First-principles data

Crystal & Symmetry & System & Theory & Remark & Result & measured \\
\hline
(110) SnGe5 surface & C2/m, #12 & H-capped slab of thickness 7.9 Å & HSEsol & - & ionization energy 5.26 eV & - \\
YHg & Pm-3m, #221 & - & r2SCAN & - & lattice constant a 3.706 Å; density 9.442 g/cm³; mean distance to the nearest neighbour 3.210 Å; shortest distance between two atoms 3.210 Å & a = 3.677 Å (CsCl type) \\
wolframite-type scandium tantalate & P2/c, #13 & - & LDA & - & calculated smallest direct gap 3.900 eV & - \\
(001) NiCu surface & P4/nmm, #129 & t_film = 21.1 Å & EAM (force field) & - & surface energy 2.24 J/m² & - \\
(100) rutile vanadium dioxide surface & - & t_film = 11.3 Å & PBEsol & - & mean distance to the nearest neighbour 1.843 Å; distance between the film's outermost nuclei 11.04 Å; shortest distance between two atoms 1.744 Å & - \\
(11-20) Sc2CuGeN4 surface & P-6m2, #187 & t_film = 6.8 Å & PBEsol & - & surface energy 0.68 J/m² & - \\
Sc3Ga2N5 & Immm, #71 & - & PET-OMat-S (machine-learned potential) & - & shear modulus (Hill average) 92.83 GPa; Young's modulus (Hill average) 240.1 GPa; Poisson's ratio (Hill average) 0.293; longitudinal speed of sound in a polycrystal 7.765 km/s; transverse speed of sound in a polycrystal 4.201 km/s; elastic Debye temperature 630.1 K & - \\
(11-20) TlYS2 surface & R-3m, #166 & t_film = 4.0 Å & PBEsol & - & electron affinity 2.98 eV & - \\
Hf2TiS3Se3 & Cm, #8 & atomically thin sheet, 1 ML & rev-vdW-DF2 & - & formation energy -1.38 eV per atom & - \\
rutile GeO2 & P42/mnm & (110) surface, 12.5 Å film & PBEsol & - & electron affinity 6.39 eV & - \\
BiSbTeSe2 & - & sheet & SCAN & doubtful & electron affinity 5.17 eV & - \\
NbSSe & R3m, #160 & - & optB88-vdW & doubtful: it includes the strain energy of another functional's geometry & formation energy -1.05 eV per atom & - \\
Cs3KF4 & Pm-3m, #221 & - & r2SCAN & doubtful & hole mass (harmonic mean over directions) 1.802 m_e & - \\
ScInGa2O6 & P-3m1, #164 & - & SevenNet-0 (machine-learned potential) & - & elastic constant C44 86.82 GPa & - \\
GeBiSbTe4 & - & atomically thin sheet & PBE & doubtful & ionization energy 5.18 eV & - \\
(100) Ag2InGaSe4 surface & I-4, #82 & t_film = 15.0 Å & PBEsol & - & surface energy 0.59 J/m² & - \\
GaTeCl & Pnnm, #58 & atomically thin sheet, 1 ML & PBE+D3(BJ) & - & cleavage energy 0.26 J/m² & - \\
Pt3CuAl8 & Cmmm, #65 & Pb_Al center (next to 4 Pt), sublattice concentration 1/16 & optB88-vdW & - & density of states within about 0.4 eV of the Fermi level 0.369 states/eV per atom & - \\
(110) rock-salt titanium nitride surface & Fm-3m, #225 & t_film = 10.5 Å & MEAM (force field) & - & surface energy 2.47 J/m² & - \\
Pt3SSe5 & Cm & sheet, 1 layer & LDA & doubtful & ionization energy 5.79 eV & - \\
ditungsten boride & I4/mcm, #140 & Re_W center, 25% Re doping, -2% biaxial strain in the (001) plane & PBEsol & - & density of states within about 0.4 eV of the Fermi level 0.566 states/eV per atom & - \\
Ga2SbAs & Pmm2, #25 & S_As center (site 2 of 2), sublattice concentration 1/6 & PBE & - & lattice constant a 4.257 Å; lattice constant b 12.76 Å; lattice constant c 5.955 Å; mean distance from the doped site to its 4 nearest neighbours 2.543 Å; change in volume per atom 0.621 % & - \\
InGa3Sb3As & Amm2, #38 & - & RPBE & - & calculated band gap 0.00 eV & - \\
lithium orthogermanate & Cmcm, #63 & - & rSCAN & doubtful: it includes the strain energy of another functional's geometry & formation energy -2.21 eV per atom & - \\
Y3TaO7 & Cmcm, #63 & Zr_Y center (8-fold site), Zr doping level: 16.7% & PBE & - & net spin moment of the cell 0.999 μB; largest spin moment on one atom 0.488 μB & - \\
MgZn3O4 & Cm & (010) surface, 4.9 Å film & HSE06@PBE & - & calculated smallest direct gap 3.566 eV & Mg0.25Zn0.75O (alloy, wurtzite, P63mc): band gap = 3.8 eV (film, 300 K, optical absorption) \\
InAl2As2Sb & Imm2 & (100) surface, 6.3 Å film & LDA & - & electron affinity 4.91 eV & - \\
(110) rock-salt potassium chloride surface & - & t_film = 15.8 Å & SevenNet-0 (machine-learned potential) & - & surface energy 0.28 J/m² & KCl (Fm-3m): mean surface energy = 0.11 J/m² (298 K) \\
InGaAsSb & P3m1 & (11-20) surface, 8.7 Å film & PBEsol & - & ionization energy 4.85 eV & - \\
(11-20) Ni2PAs surface & P-6m2, #187 & t_film = 8.7 Å & r2SCAN & - & density of states within about 0.2 eV of the Fermi level 0.486 states/eV per atom & - \\
Ti2TaNbC4 & Cm, #8 & - & PBEsol & - & density of states within about 0.4 eV of the Fermi level 0.297 states/eV per atom & - \\
Zn2GeSiN4 & Pc & S substituting for N (site 3 of 4), 12.5% S & PBEsol & - & calculated widest gap near the Fermi level 1.769 eV; calculated gap between filled and empty levels 0.000 eV & - \\